DFT results

1. Ir2NiPtSi4 (Pm): r2SCAN DOS within ~0.4 eV of EF 0.218 states/eV per atom
2. face-centered cubic Ru(001) surface, 7.5 Å slab: PBE work function φ 4.91 eV; vs observed: Ru (P63/mmc): work function = 5.52 eV ((001) face, macroscopic work function)
3. β-N4Sn3 (P63/m): PBEsol average volume per atom 16.6 Å3/atom
4. Sn2TeS2Se (Cm): PBE+D3(BJ) (remark: doubtful: the cell and its end members may not have kept one structure) Sn2S3Se–Sn2Te3Se mixing energy (Cm endmembers as reference) 27.88 meV/atom
5. Al2PSb (P-4m2), Zn_Al defect, sublattice concentration 1/16: PET-OMat-S (machine-learned potential) ΔE_sub 0.58 eV
6. OS5W2 (I4/mmm): r2SCAN enthalpy of formation -0.37 eV/atom
7. CsCl-type BrCs(110) surface, 15.0 Å slab: PBE+D3(BJ) conduction band minimum below the vacuum level 1.05 eV
8. Al5In2(100) surface (C2/m), 13.4 Å slab: PBEsol calculated bandgap 0.00 eV
9. N4Nb3Ta (P-6m2): LDA DOS within ~0.4 eV of EF 0.116 states/eV per atom
10. C2NbTa (P-6m2): PBE enthalpy of formation -0.23 eV/atom
11. LaSi2Ti (Pmn21): PBEsol average volume per atom 19.2 Å3/atom
12. GaAlNAs (P3m1), P substituting for As, 1 in 9: PBEsol DOS within ~0.4 eV of EF 0.136 states/eV per atom
13. BaF4Pd (I4/mcm), H_i^{0} defect, 24-atom cell, chemical potentials of the pure elements: PW91 formation energy E_f 0.17 eV
14. GeSiW (Amm2), W_Ge^{0} defect (next to 2 Ge, 3 Si and 5 W), 24-atom cell, chemical potentials of the pure elements: PET-MAD-S 1.6 (machine-learned potential) formation energy E_f 1.87 eV
15. Nb2W2S5Se3 (Pm): PBE+D3(BJ) average volume per atom 19.0 Å3/atom
16. NbO4V(010) surface (P21/c), 9.4 Å slab: PBEsol ⟨dNN⟩ 1.887 Å, film thickness measured between the outermost atomic centers 9.112 Å, minimum interatomic distance 1.793 Å
17. tetragonal rutile O2Sn, biaxially strained by +3% in the (001) plane: r2SCAN calculated max. energy gap near EF 1.643 eV, calculated energy of the lowest unoccupied state relative to the highest occupied state 1.643 eV; vs observed: unstrained O2Sn (rutile, P42/mnm): band gap = 3.5 eV
18. Sb4Se3TeS2 (Cm): HSE06 calculated bandgap 0.40 eV
19. monoclinic HfO2(001) surface, 5.2 Å slab: PBE (remark: doubtful: the cells may differ in a second way, such as a distortion that only some of them made, so their differences needn't come from the stated change) calculated bandgap 4.20 eV; vs observed: bulk HfO2 (P21/c): band gap = 5.9 eV
20. GeN4SnZn2 (Pc): PBE mh* (harmonic average over directions) 0.339 m_0
21. L10-ordered GaMn(110) surface, 15.3 Å slab: revPBE (remark: doubtful: it includes the strain energy of another functional's geometry) γ_surf 1.18 J/m²
22. C3Mo2W (P-6m2): AM05 (remark: doubtful: it includes the strain energy of another functional's geometry) enthalpy of formation -0.22 eV/atom
23. NbMoS2Se2 (P3m1), under -0.8% of biaxial strain in the (0001) plane: GFN1-xTB (tight binding) DOS within ~0.4 eV of EF 0.509 states/eV per atom
24. CGe4Si3 (P3m1): PBEsol DOS within ~0.2 eV of EF 0.111 states/eV per atom